cesium nitrate (CsNO3) [Pmmn, No. 59] / r²SCAN+rVV10 / calculated E_gap 3.71 eV
Sb2Te2Se [P21/m, No. 11] / r²SCAN0 / calculated E_gap 1.07 eV [measured: Sb2Te2Se (R-3m): band gap 0.34 eV (296 K, optical transmission)]
CdAs2PbO6 [R3, No. 146] / r²SCAN+rVV10 / calculated E_gap 1.48 eV
Zr3IrNi2Zn3 [P-62m, No. 189] / DFT (LDA) / calculated E_gap 0.00 eV
MgLaPt2P2 [P-3m1] / HSEsol / calculated E_gap 0.00 eV
Al3B2As5 [R3m] / DFT-HSE06 / calculated E_gap 1.27 eV
thorium nitride iodide (ThNI) [P4/nmm, No. 129] / TASK / calculated E_gap 3.66 eV
BaSrBr2I2 [Imma, No. 74] / B3LYP / calculated E_gap 5.11 eV
CaAuAlSi2 [I-4m2, No. 119] / HSE12s / calculated E_gap 0.00 eV
Ga2AlBP4 [R3m, No. 160], in the unit cell of Ga2AlBAs4 / DFT-HSE06 / calculated E_gap 1.35 eV
BeZn4S4Se [R3m, No. 160] / r²SCAN0 / calculated E_gap 4.07 eV
Cu2Si [Fm-3m], on the lattice of Cu2Ge / DFT (LDA) / calculated E_gap 0.00 eV